Formula  Space group  System  measured  Method  Remark  Calculated electronic band gap [eV]
diamond (C)  -  -3% (001) biaxial strain, out-of-plane dimension fixed  unstrained C (diamond, Fd-3m): band gap 5.45 eV  GW (G0W0@PBE)  -  5.31
rock-salt PbTe  -  -  band gap 0.31 eV (rock salt, 300 K)  GW (G0W0@LDA)  -  0.92
BrINi  No. 160  -2% (0001) biaxial strain  -  rev-vdW-DF2  doubtful: the gap is so narrow that the bands may be crossed or inverted  0.03
WTe2  -  sheet, -1.5% biaxial strain in its plane  -  PW91  -  0.00
Bi₂Se₃  No. 62  +2% (100) biaxial strain  unstrained Bi2Se3 (tetradymite, R-3m): band gap 0.27 eV (298 K)  PBE+D3(BJ)  -  0.85
calcite-type CCdO₃  -  -  -  HSE06@PBE  -  4.38
ordered ZnS₀.₅Se₀.₅  No. 115  -  -  HSE  -  2.84
AlGaIn₃N₂P₃  No. 8  -  -  HSEsol  -  0.00
anhydrite II (CaO₄S)  -  +1.6% uniaxial strain parallel to [100]  -  HSE06@PBE  -  8.08
O₆ReW  No. 225  -  -  GGA-PBE  -  0.00
CoF₆K₂Mn  No. 123  -  -  DFT-LDA  not the ground state  0.00
zinc-blende CdS  No. 216  [111] axis strained by +2%, remaining dimensions unchanged  unstrained CdS (zincblende, F-43m): band gap 2.4 eV (300 K, direct)  HSE  -  1.67
Y3AlO6  R3  on the lattice of In3AlO6  -  HSEsol  -  6.52
Al₂MnO₄ spinel  No. 227  -  -  DFT-LDA  -  2.19
ordered GeS₀.₂₅Se₀.₇₅  No. 6  -0.5% (001) biaxial strain  GeS0.25Se0.75 (alloy, Pnma): band gap 1.27 eV (nanostructure, diffuse reflectance)  HSE06@PBE  -  1.21
GeSi2O6  C2  +1% biaxial strain in the (100) plane  -  HSE06@PBE  -  6.28